DFT results

ordered Sc₀.₁₂₅In₀.₇₅Al₀.₁₂₅N (space group C2/m, #12), neutral vacant indium site (site 2 of 3), 32 atoms per supercell; RS-DDH; theoretical width of the largest electronic gap close to E_F: 0.455 eV; theoretical HOMO-LUMO gap: 0.000 eV; net spin magnetic moment per cell: 3 μ_B; maximum local spin moment: 0.378 μ_B
In2Si2O7 (space group Fd-3m), Re substituting for In, 1 in 8; B1WC; theoretical width of the largest electronic gap close to E_F: 2.167 eV; theoretical HOMO-LUMO gap: 1.281 eV; net spin magnetic moment per cell: 0.000 μ_B; maximum local spin moment: 0.000 μ_B
wurtz-stannite Ag₂CdSiS₄, bismuth on the cadmium site, site fraction 1/4; HSE; theoretical width of the largest electronic gap close to E_F: 1.275 eV; theoretical HOMO-LUMO gap: 1.275 eV; net spin magnetic moment per cell: 1 μ_B; maximum local spin moment: 0.336 μ_B [experiment: undoped Ag2CdSiS4 (Pmn21): band gap 2.56 eV (powder, diffuse reflectance)]
O8 P1 V1 Y2 (space group I4̄m2, #119), fluorine on the oxygen site (next to 1 P), site fraction 1/24; HSE; theoretical width of the largest electronic gap close to E_F: 2.617 eV; theoretical HOMO-LUMO gap: 1.977 eV; net spin magnetic moment per cell: 1 μ_B; maximum local spin moment: 0.772 μ_B
γ-Mg₂SiO₄, zirconium on the magnesium site, site fraction 1/8; HSE; theoretical width of the largest electronic gap close to E_F: 4.793 eV; theoretical HOMO-LUMO gap: 1.768 eV [experiment: undoped Mg2SiO4 (forsterite, Pnma): band gap 7.8 eV]
Y2WO6 (space group P42/mnm), Mo substituting for W, 1 in 4; N12; theoretical width of the largest electronic gap close to E_F: 2.141 eV; theoretical HOMO-LUMO gap: 2.141 eV
Na4CoO4 (space group P-1); HSE (remark: not the ground state); theoretical width of the largest electronic gap close to E_F: 3.115 eV; theoretical HOMO-LUMO gap: 3.115 eV; maximum local spin moment: 3.191 μ_B
CaH2O2 (space group P21/c), neutral O vacancy (5-fold site), 40-atom cell; GGA-PBEsol; theoretical width of the largest electronic gap close to E_F: 4.042 eV; theoretical HOMO-LUMO gap: 4.042 eV
Bi1 In1 O3 (space group R3c, #161); HSE; theoretical width of the largest electronic gap close to E_F: 4.379 eV; theoretical HOMO-LUMO gap: 4.379 eV
Cd1 Pb3 Te4 (space group R3̄m, #166), neutral cadmium-on-tellurium antisite (next to 3 Cd and 3 Pb), 32 atoms per supercell; r²SCAN; theoretical width of the largest electronic gap close to E_F: 0.493 eV; theoretical HOMO-LUMO gap: 0.000 eV
Ge1 O4 Sr2 (space group I4/mmm, #139), neutral vacant oxygen site (next to 2 Ge), 35 atoms per supercell; HSE; theoretical width of the largest electronic gap close to E_F: 2.936 eV; theoretical HOMO-LUMO gap: 2.936 eV
alpha′-Ga₂S₃ (space group Cc, #9), aluminum on the gallium site (site 1 of 2), site fraction 1/16; HSE; theoretical width of the largest electronic gap close to E_F: 2.990 eV; theoretical HOMO-LUMO gap: 2.990 eV [experiment: undoped Ga2S3 (Cc): band gap 3.2 eV]
RbZn2BO3Cl2 (space group R32); PBEsol+D3(BJ); theoretical width of the largest electronic gap close to E_F: 3.745 eV; theoretical HOMO-LUMO gap: 3.745 eV [experiment: optical gap 6.26 eV (UV absorption)]
ordered CdS₀.₂₅Te₀.₇₅ (space group Pmm2, #25); HSE; theoretical width of the largest electronic gap close to E_F: 1.313 eV; theoretical HOMO-LUMO gap: 1.313 eV
Na2ThP2 (space group P-3m1), As substituting for P, 1 in 18; r2SCAN+rVV10; theoretical width of the largest electronic gap close to E_F: 1.685 eV; theoretical HOMO-LUMO gap: 1.685 eV
S4 Se3 Zn7 (space group Cm, #8), neutral vacant selenium site (site 1 of 3), 28 atoms per supercell; HSE; theoretical width of the largest electronic gap close to E_F: 2.466 eV; theoretical HOMO-LUMO gap: 2.466 eV
ordered Sn₀.₂₅Ge₀.₇₅Se₂ (space group C2, #5), silicon on the germanium site (site 2 of 2), doped with 8.33% silicon; HSE; theoretical width of the largest electronic gap close to E_F: 2.556 eV; theoretical HOMO-LUMO gap: 2.556 eV
As2 Se5 Sn2 (space group P3̄m1, #164); HISS; theoretical width of the largest electronic gap close to E_F: 0.387 eV; theoretical HOMO-LUMO gap: 0.387 eV
ordered Cd₀.₆₂₅Zn₀.₃₇₅S₀.₈₇₅Se₀.₁₂₅ (space group P3m1, #156), iodine on the sulfur site (site 5 of 7), site fraction 1/21; HSE; theoretical width of the largest electronic gap close to E_F: 1.441 eV; theoretical HOMO-LUMO gap: 0.000 eV
Br3 Cs1 Li2 (space group P4̄m2, #115); DD-PBE0; theoretical width of the largest electronic gap close to E_F: 7.355 eV; theoretical HOMO-LUMO gap: 7.355 eV
Nb1 O4 V1 (space group Pmma, #51), tantalum on the niobium site, site fraction 1/4; HSE (remark: doubtful); theoretical width of the largest electronic gap close to E_F: 1.239 eV
ordered Ba₂AsCl₀.₅I₀.₅ (space group P2/m, #10), sulfur on the chlorine site, site fraction 1/4; GGA-PBEsol; theoretical width of the largest electronic gap close to E_F: 0.807 eV; theoretical HOMO-LUMO gap: 0.000 eV
ZrS2I2 (space group P-1), neutral I vacancy (site 2 of 2), 30-atom cell; HSE03; theoretical width of the largest electronic gap close to E_F: 0.988 eV; theoretical HOMO-LUMO gap: 0.711 eV; net spin magnetic moment per cell: 1 μ_B; maximum local spin moment: 0.316 μ_B
Br1 H1 I1 K1 (space group Pm, #6), chlorine on the iodine site, site fraction 1/8; r²SCAN; theoretical width of the largest electronic gap close to E_F: 4.408 eV; theoretical HOMO-LUMO gap: 4.408 eV
ordered In₀.₇₅Ga₀.₂₅Te₀.₃₇₅Se₀.₆₂₅ (space group P3m1, #156); HISS; theoretical width of the largest electronic gap close to E_F: 0.655 eV; theoretical HOMO-LUMO gap: 0.655 eV
Cd3 Pb3 S5 Se1 (space group P1, #1), neutral selenium self-interstitial, 24 atoms per supercell; DD-r2SCANH; theoretical width of the largest electronic gap close to E_F: 1.645 eV; theoretical HOMO-LUMO gap: 1.645 eV
ordered Sc₀.₇₅In₀.₂₅N (space group I4/mmm, #139), carbon on the nitrogen site (next to 2 In and 4 Sc), doped with 25% carbon; r²SCAN; theoretical width of the largest electronic gap close to E_F: 0.389 eV; theoretical HOMO-LUMO gap: 0.000 eV
As2 Ga1 In2 Sb1 (space group I4̄m2, #119), hafnium on the indium site, site fraction 1/10; HSE; theoretical width of the largest electronic gap close to E_F: 0.635 eV; theoretical HOMO-LUMO gap: 0.000 eV
Ag4 O4 S1 Te1 (space group P2₁3, #198), germanium on the sulfur site, site fraction 1/4; HSE; theoretical width of the largest electronic gap close to E_F: 1.189 eV; theoretical HOMO-LUMO gap: 0.000 eV
ordered Hf₀.₅Zr₀.₂₅Ti₀.₂₅Se₂, chlorine on the selenium site (site 2 of 4) in a sheet, site fraction 1/16; TASK; theoretical width of the largest electronic gap close to E_F: 1.187 eV; theoretical HOMO-LUMO gap: 0.000 eV
stannite-type Cu₂CdSiTe₄, chromium on the copper site, site fraction 1/8; GW (G₀W₀@r2SCAN); theoretical width of the largest electronic gap close to E_F: 0.362 eV; theoretical HOMO-LUMO gap: 0.362 eV
ScSe2, sheet; SOGGA; theoretical width of the largest electronic gap close to E_F: 1.638 eV; theoretical HOMO-LUMO gap: 1.638 eV